Calculated properties

Task: estimate the r²SCAN result for CoPt2 (C2/m, No. 12) (remark: the magnetic order is undecided).
Answer: largest atomic moment 2.21 μB, magnetisation 0.74 T, size of the spin polarisation at Fermi level 46 % and lead of parallel spins over the best other order 0.0 meV per magnetic atom

Task: estimate the r²SCAN result for CuInMo3O8 (P6_3mc, No. 186).
Answer: volume 11.5 Å³ per atom

Q: What does r²SCAN give for the (0001) surface of hcp platinum (P6_3/mmc, No. 194)?
A: The surface energy is 1.16 J/m².
Experiment gives Pt (Fm-3m) a mean surface energy of 2.28 J/m² (solid at melting point).

Q: What does r²SCAN give for He in an interstitial position (He_i) in TiNb5C4 (C2/m, No. 12)?
A: The change of the cell's net moment with one He atom added is 0.00 μB.

Task: estimate the r2SCAN+U result for La3Bi5O12 (P-1, No. 2).
Answer: formation energy -2.28 eV per atom

Task: estimate the r2SCAN+U result for Gd7Cu16UO32 (P2, No. 3).
Answer: computed band gap 0.08 eV

Q: What does r²SCAN give for the (0001) surface of h-BN-type zinc(II) oxide (P6_3/mmc, No. 194)?
A: The surface energy is 0.55 J/m².

Task: estimate the r2SCAN+rVV10 result for Y5GaTe4 (C2/m, No. 12).
Answer: magnetic moment 0.00 μB per atom

Q: What does r²SCAN give for LaMgB5O10 (P21/c)?
A: The density is 3.94 g/cm³, the energy above competing phases is -17 meV/atom and the cohesive energy is 6.74 eV/atom.

Q: What does r2SCAN+rVV10 give for Cs8As2Se7 (P-1)?
A: The magnetic moment is 0.00 μB per atom.

Q: What does PET-OMATPES, in a cluster expansion on structures that the potential relaxed and DFT didn't give for Sc3Hf11C13 (R-3m) (pair: Hf Sc) (remark: not scaled to DFT)?
A: The ordering energy by a learned potential's cluster expansion, scaled to DFT is 16 meV per atom.

Task: estimate the rev-vdW-DF2 result for Y2CICl (P3m1).
Answer: density 4.84 g/cm³ and energy above competing phases 25 meV/atom

Q: What does RPBE give for the (001) surface of SrCa2Ni3 (C2/m, No. 12) (slab: large)?
A: The adsorption energy of H by RPBE is -0.48 eV, the adsorption energy of CO by RPBE is -0.40 eV and the adsorption energy of H less that of CO by RPBE is -0.08 eV.

Q: What does r²SCAN give for La2CoRu (Amm2, No. 38)?
A: The shear modulus is 11 GPa and the Young's modulus is 31 GPa.

Q: What does r2SCAN+rVV10 give for K3Y3AgMg3CdAlSe5S7 (P1, No. 1)?
A: The volume is 25.4 Å³ per atom.

Task: estimate the r²SCAN result for the (311) surface of CaPdCu4 (F-43m).
Answer: surface energy 1.32 J/m²

Task: estimate the r²SCAN result for Fe2PtAl2 (I4/mmm, No. 139) (remark: the magnetic order is undecided).
Answer: largest atomic moment 2.52 μB, magnetisation 0.83 T, size of the spin polarisation at Fermi level 38 % and lead of parallel spins over the best other order 1.6 meV per magnetic atom

Q: What does r2SCAN+rVV10 give for CsSbTe2 (R3m, No. 160)?
A: The flatness of the equilibrium shape is 1 and the elongation of the equilibrium shape is 1.13.

Task: estimate the r²SCAN result for Hf7Mo9Si8 (Pm, No. 6).
Answer: density 9.98 g/cm³, energy above competing phases 31 meV/atom, cohesive energy 6.19 eV/atom and states at Fermi level 0.50 per eV per atom

Q: What does r2SCAN+rVV10 give for LiSrAs (P-6m2, No. 187)?
A: The binding energy of a hydrogen-like acceptor is 38.9 meV, the orbital radius of a hydrogen-like acceptor is 10.9 Å, the binding energy of a hydrogen-like donor is 53.9 meV, the orbital radius of a hydrogen-like donor is 8.3 Å and the static permittivity that screens a point charge is 16.6.

Task: estimate the r²SCAN result for LiTiTa3N5 (Cmcm, No. 63).
Answer: formation energy -1.51 eV per atom

Q: What does r2SCAN+U give for TaMo2O6 (P4_2nm, No. 102)?
A: The energy of a vacancy of O in a face is 3.38 eV.

Q: What does r²SCAN give for Cd2SbBr2 (P21/c)?
A: The shear modulus is 9 GPa and the Young's modulus is 24 GPa.

Task: estimate the GGA-PBEsol result for ZrSiSe (P4/nmm).
Answer: volume 18.0 Å³ per atom
In experiments on ZrSiSe (P4/nmm), the volume is 18.30 Å³/atom (diffraction).

Task: estimate the r²SCAN result for Fe15Pd44B (P4/m, No. 83).
Answer: formation energy -0.13 eV per atom

Task: estimate the the study of doping limits (r2SCAN, against HSE06's band edges) result for NaZr5N7 (Cmcm, No. 63).
Answer: p-type doping limit above the valence-band top 1.67 eV

Q: What does HSE give for NaB3As (P-3m1)?
A: The computed band gap is 3.02 eV.

Task: estimate the r²SCAN result for BeAl2Si34C36 (Cm, No. 8) (ISPIN = 1).
Answer: cohesive energy 6.32 eV/atom

Task: estimate the r²SCAN result for a neutral vacant Te site (Va_Te) in Cr2(TeO3)3 (P6_3/m, No. 176) (at the Te-rich extreme).
Answer: formation energy 4.33 eV

Q: What does r²SCAN give for PaFe2Ga (Fm-3m, No. 225)?
A: The computed band gap is 0.00 eV.

Task: estimate the r2SCAN+rVV10 result for InSn2Bi (Pmmn, No. 59).
Answer: volume 28.1 Å³ per atom

Task: estimate the r²SCAN result for KZr3Te2 (P4/mmm, No. 123).
Answer: formation energy -0.85 eV per atom